First-principles data

When B2 La1 N3 (space group Cm) is calculated with r²SCAN, the formation energy is -1.4 eV per atom.
We ran r²SCAN on titanium manganese nickel silicide (Ti4Mn6NiSi) (space group P-3m1) and found that its largest atomic moment is 3.04 μB, its magnetisation is 0.89 T, its size of the spin polarisation at Fermi level is 4 % and its lead of parallel spins over the best other order is -104 meV per magnetic atom.
We ran r²SCAN on lithium magnesium ruthenium oxide (Li3Mg2RuO6) (space group C2/m) and found that its calculated least direct gap is 1.57 eV.
When lanthanum platinum silicide (LaPt2Si2) (space group P4/nmm) is calculated with GGA-PBEsol, the volume is 18 Å³ per atom.
When Cr2 S2 Se1 (space group C2/c) is calculated with r²SCAN (remark: the magnetic order is undecided), the largest atomic moment is 2.74 μB, the magnetisation is 0.19 T and the lead of parallel spins over the best other order is -6 meV per magnetic atom.
Measurements on PbF4 (I4/mmm) find a volume of 14.48 Å³/atom (diffraction). We ran r²SCAN on lead tetrafluoride (PbF4) (space group I4/mmm) (spin polarisation off) and found that its volume is 15 Å³ per atom.
We ran r²SCAN on intermetallic Nb5Fe9Be2Ga2 (space group P-6m2) and found that its volume is 13 Å³ per atom.
When ferric phosphate (FePO4) (space group C2221) (start: r²SCAN) is calculated with spin-polarised G₀W₀@r²SCAN (with PBEsol+U's spin-orbit coupling added), the band gap by G0W0 from r2SCAN with spin-orbit coupling is 4.93 eV, the splitting of the conduction edge between the spins by G0W0 from r2SCAN with spin-orbit coupling is 0.00 eV and the margin from the conduction edge up to the lowest empty d level by G0W0 from r2SCAN with spin-orbit coupling is 0.00 eV.